First-principles data

At the DFT (r2SCAN) level, CdSb<sub>2</sub> (100) in Pna2<sub>1</sub> (11.3 Å thick film) shows a specific surface energy of 0.3 J/m². According to optB88-vdW, Si2CGe in Pmm2 has a N(E) within ~0.4 eV of E<sub>F</sub> of 0.118 states/eV per atom. At the DFT (PBE) level, TiCrH (110) in Amm2 (6.2 Å thick film) (remark: doubtful) shows a N(E) within ~0.2 eV of E<sub>F</sub> of 0.893 states/eV per atom. At the DFT (PBEsol) level, Fe<sub>2</sub>PtCo (110) in Pmmm (8.5 Å thick film) shows a mean nearest-neighbor separation of 2.433 angstrom, a slab thickness d between the centres of the outermost atoms of 6.558 angstrom and a shortest interatomic distance of 2.359 angstrom. At the DFT (PBEsol) level, a nitrogen substitutional on oxygen (N<sub>O</sub>) in α-quartz silica in P3<sub>2</sub>21 (N doping level: 16.7%) (remark: doubtful) shows a relative variation of the volume per atom of 2.492 %. According to DFT (r2SCAN), Al<sub>2</sub>GaP<sub>2</sub>As (11-20) in P3m1 (5.9 Å thick film) has a CBM depth below vacuum of 5.0 eV. According to rigid-ion Morse (force field), B3 zinc oxide (110) (8.2 Å thick film) has a specific surface energy of 1.3 J/m². According to hybrid DFT (HSE06), ordered PbSe<sub>0.5</sub>Te<sub>0.5</sub> (11-20) in R-3m (8.9 Å thick film) has a calculated minimum direct band gap of 1.452 eV. Measurements on bulk PbSe0.5Te0.5 (alloy, Fm-3m) find a band gap of 0.3 eV (300 K, optical gap). At the DFT (PBE) level, V<sub>2</sub>CN (110) in P4/mmm (4.1 Å thick film) shows a specific surface energy of 1.2 J/m². According to DFT (r2SCAN), a neutral antimony antisite on the platinum site (Sb<sub>Pt</sub>) in pyrite-type platinum diantimonide in Pa-3 (supercell of 48 atoms, under antimony-rich conditions) has a formation enthalpy of 1.3 eV. According to revTPSS, the (001) surface of rutile GeO2 in P42/mnm (7.2 Å film) has an ionization potential of 7.1 eV. At the SCAN level, NaAlGe (100) in P4/nmm (6.3 Å thick film) shows a N(E) within ~0.2 eV of E<sub>F</sub> of 0.292 states/eV per atom.